DFT results

With rev-vdW-DF2, we obtain for BaSrPt2O6 (P3m1) a hole conductivity effective mass (directional harmonic mean) of 2.359 m0.
Calculations on W3GaC2 (P63/mmc) with LDA yield a N(E) within ~0.4 eV of EF of 0.603 states/eV per atom.
With PBEsol, we obtain for Sc₂CoAlGe (C2/m) a formation enthalpy of -0.67 eV/atom.
Calculations on VFe5Al2 (R-3m) with MACE-MPA-0 (machine-learned potential) yield a lowest zone-center optical phonon frequency (negative if imaginary) of 160.6 cm-1.
Calculations on SrMnSb₂ (P4/nmm) (+1.5% (001) biaxial strain, out-of-plane dimension fixed) with HISS yield a maximum atom-resolved spin moment of 4.566 μ_B. In the lab, unstrained SrMnSb2 (orthorhombic Pnma) shows an ordered moment of 3.8 μB (for Mn, neutron diffraction).
With LDA, we obtain for Bi₃AlO (Pm-3m) (remark: without LO-TO splitting) a top zone-centre optical mode of 208 cm-1.
With r2SCAN, we obtain for Cr5Ga2C3 (R-3m) (at 4 GPa) a mean atomic volume of 10.3 Å3/atom.
With r²SCAN+rVV10, we obtain for CSe₂ (P4₂/mnm) (under 1.5 GPa) a mean atomic volume of 25.8 Å3/atom.
Calculations on Ni₄Cu₃ (I4/mmm) with PBEsol yield a N(E) within ~0.2 eV of EF of 1.200 states/eV per atom, a degree of spin polarisation around EF of -64.73 %, a G_VRH of 81.73 GPa, a VRH-averaged elastic modulus E of 215.9 GPa, an elastic tensor component C11 of 339.9 GPa and an elastic tensor component C12 of 96.55 GPa.
With HSE06+D3(BJ), we obtain for C₄H₆AuF₆N₂P (Pa-3) (uniaxial [110] strain of -1%) a computed electronic band gap of 5.85 eV.
With MACE-MPA-0 (machine-learned potential), we obtain for Lu₄Sn₃PbO₁₄ (R-3m) a lowest zone-center optical phonon frequency (negative if imaginary) of 38.99 cm-1.
Calculations on UPdAl (P-62m) with SevenNet-0 (machine-learned potential) yield a lowest zone-center optical phonon frequency (negative if imaginary) of 27.04 cm-1.
Calculations on Mg₂LuWO₆ (C2/m) with r2SCAN yield a N(E) within ~0.2 eV of EF of 0.448 states/eV per atom.
Calculations on CaZrSe3 (Pnma) with r2SCAN yield a theoretical density of 4.872 g cm⁻³, an average nearest-neighbor distance of 2.714 angstrom, a lattice parameter a of 8.827 angstrom, a unit cell dimension b of 3.885 angstrom, a unit cell dimension c of 14.64 angstrom and an average distance from the Ca site to its 8 nearest neighbors of 3.168 angstrom.
Calculations on Pt₈Cu (I4/mmm) with HSE06 yield a mean atomic volume of 14.8 Å3/atom.
With SevenNet-l3i5 (machine-learned potential), we obtain for NiPt₃Se₄ (Fmmm) a G_VRH of 13.82 GPa, a VRH-averaged elastic modulus E of 39.54 GPa, a VRH Poisson's ratio of 0.431, a polycrystalline P-wave velocity of 3.496 km s⁻¹, a polycrystalline transverse sound velocity of 1.217 km s⁻¹ and a Debye temperature ΘD from the average sound velocity of 148.4 K.
With rev-vdW-DF2+SOC, we obtain for Cu2CrBr6 (R3) (on the lattice of Cu2CrCl6) a N(E) within ~0.2 eV of EF of 0.601 states/eV per atom, a maximum atom-resolved spin moment of 2.772 μ_B and a largest orbital moment magnitude on any atom of 0.016 μ_B.
With LDA, we obtain for Zr5Se8Te2 (P3m1) (-3% biaxial strain in the (0001) plane) a N(E) within ~0.4 eV of EF of 0.246 states/eV per atom.
With AM05, we obtain for LiCa2AgCl6 (R3) a computed Eg (direct) of 3.696 eV.
With PBEsol, we obtain for Pu₂O₂Te (P-3m1) (remark: doubtful) a N(E) within ~0.2 eV of EF of 1.839 states/eV per atom and a degree of spin polarisation around EF of 99.86 %.
Calculations on AuLi₂ (Immm) with r2SCAN (remark: doubtful) yield a mean atomic volume of 15.0 Å3/atom.
Calculations on Ni₆FeIr (P-3m1) with MACE-MPA-0 (machine-learned potential) yield a bulk elastic modulus of 231 GPa.
With r2SCAN, we obtain for SbNi8CuSn2 (P3m1) a formation enthalpy of -0.05 eV/atom.
Calculations on tetragonal Bi₄Ti₃O₁₂ with MACE-MPA-0+D3(BJ) (machine-learned potential) yield a formation enthalpy of -2.30 eV/atom.